crystal, space group, system, functional, remark, calculated minimum direct band gap [eV], measured
antifluorite Li2Se, Fm-3m, at 8 GPa, GW (G0W0@PBEsol), -, 5.748, -
AlN, -, -1% (0001) biaxial strain, r²SCAN+rVV10, -, 5.136, unstrained AlN (P63mc): band gap = 5.9 eV
wurtzite ZnS, P63mc, -0.75% biaxial strain in the (0001) plane, DFT (PBEsol), -, 2.160, "unstrained ZnS (2H, P63mc): band gap = 3.91 eV (2 K, gap at Gamma)"
3R-CuAlO2, -, -, DFT (PBE), -, 2.644, -
MgZn2SeTe2, I-4m2, -, HSE06@PBE, -, 2.311, -
α-quartz SiO2, -, "+3.6% strain along the [0001] axis, no transverse cell relaxation", HSE06@PBE, -, 7.846, "unstrained SiO2 (P42/mnm): optical gap = 8.75 eV (single crystal, 290 K, optical absorption threshold)"
rock-salt CaTe, Fm-3m, at p = 2 GPa, WC, -, 2.425, -
rhombohedral AlF3, -, -3% (0001) biaxial strain, BLYP, -, 7.533, unstrained AlF3 (R-3c): band gap = 11.0 eV (approximate value)
MgZn2Te3, I-4m2, -, PBE+D3, -, 1.473, -
PbCdSe2, R-3m, -, r2SCAN meta-GGA, -, 1.149, -
Na2Se, Fm-3m, in the unit cell of Na2S, HSE06 hybrid DFT, -, 3.429, -
ordered Ga0.5Al0.5As, P-4m2, in the unit cell of GaAlP2, DFT (PBEsol), -, 1.215, -
ordered Hg0.5Cd0.5S, R3m, in the unit cell of HgZnS2, HSE06@PBE, -, 1.305, -
fluorite CaF2, -, "+1.5% strain along the [001] axis, no transverse cell relaxation", PBE+D3, -, 7.316, "unstrained CaF2 (fluorite, Fm-3m): smallest direct gap = 11.7 eV (single crystal, Γ15-Γ1 interband transition, above exciton peak, reflection spectra)"
CsCl-type CsBr, -, at p = 8 GPa, GW (G0W0@PBE), -, 6.075, CsBr (Pm-3m) at ambient pressure: band gap = 7.3 eV
LuYO3, P3m1, -, DFT (PBEsol), -, 4.169, -
CaZn3O4, P-43m, -, DFT (PBE), -, 1.446, -
InN, -, -1% uniaxial strain parallel to [0001], DFT (PBE), doubtful: the gap is so narrow that the bands may be crossed or inverted, 0.023, unstrained InN (P63mc): band gap = 0.7 eV (photoluminescence)
half-Heusler LiAlSi, -, at p = 10 GPa, HSE06 hybrid DFT, -, 2.343, -
CdZnS2, P-4m2, -, DFT (PBEsol), -, 1.375, -
ordered Ge0.25Si0.75, P-4m2, +3.6% (110) biaxial strain, PBE0, -, 2.063, -
h-ScN, P6_3/mmc, -, DFT (PBE), -, 1.138, "ScN (rock-salt, Fm-3m): smallest direct gap = 2.1 eV"
InI, Cmcm, at p = 3 GPa, DFT (PBEsol), -, 0.635, -
CaO, -, at p = 15 GPa, PBE0, -, 6.798, "CaO (NaCl structure, Fm-3m) at ambient pressure: smallest direct gap = 6.88 eV (2 K, at X)"